Computed values

We ran MACE-MPA-0 (machine-learned potential) on CaB2SiO6 in R-3, no. 148 (-1% biaxial strain in the (11-20) plane) and found that its mean atomic volume is 9.5 Å³ per atom. When Bi2Sb2STe5 in R3m, no. 160 is calculated with rVV10, the mean atomic volume is 33.4 Å³ per atom. When Sn4S2SeTe in P4mm, no. 99 is calculated with DFT (LDA), the mean atomic volume is 25.9 Å³ per atom. We ran HISS on W8Hg in I4/mmm, no. 139 (+3.6% uniaxial strain along [001]) and found that its mean atomic volume is 16.4 Å³ per atom. When Mg3CdSe4 in Cmmm is calculated with vdW-DF3-opt2, the mean atomic volume is 21.2 Å³ per atom. We ran DFT (LDA) on Li3PS4 in P-43m, no. 215 and found that its mean atomic volume is 24.6 Å³ per atom. When CoIrSi4 in R-3m, no. 166 is calculated with MS0, the mean atomic volume is 13.9 Å³ per atom. We ran DFT-HSE06 on MgBeGeSiAs4 in I-4 and found that its mean atomic volume is 21.6 Å³ per atom. We ran optB88-vdW on 4H-Ag (-1% biaxial strain in the (0001) plane) and found that its mean atomic volume is 17.3 Å³ per atom. As measured, unstrained Ag (P63/mmc) has a volume of 18.04 Å³/atom (diffraction). When rhombohedral double perovskite Ba2BiSbO6 (-2% biaxial strain in the (0001) plane) is calculated with PBEsol+D3(BJ), the mean atomic volume is 15.3 Å³ per atom. Measurements on unstrained Ba2BiSbO6 (R-3) find a volume of 15.66 Å³/atom (diffraction). When Au2NiGa in P4/mmm is calculated with OFR2, the mean atomic volume is 14.7 Å³ per atom. When gamma′-Co4N (+1.6% biaxial strain in the (001) plane) is calculated with DFT-PBEsol, the mean atomic volume is 10.1 Å³ per atom. We ran MACE-MPA-0 (machine-learned potential) on beta-MoB in Cmcm (+3.6% biaxial strain in the (100) plane) and found that its mean atomic volume is 10.8 Å³ per atom. In experiments on unstrained MoB (I41/amd), the volume is 10.23 Å³/atom (diffraction). When TlMgBiBr6 in P312, no. 149 is calculated with DFT-HSE06, the mean atomic volume is 36.8 Å³ per atom. We ran r2SCAN+D3(BJ) on IBr3 in P-1, no. 2 (at 2 GPa) and found that its mean atomic volume is 31.0 Å³ per atom. When HfTiRuPtSb2 in Cc, no. 9 (+0.8% uniaxial strain along [010]) is calculated with DFT-r2SCAN, the mean atomic volume is 20.2 Å³ per atom.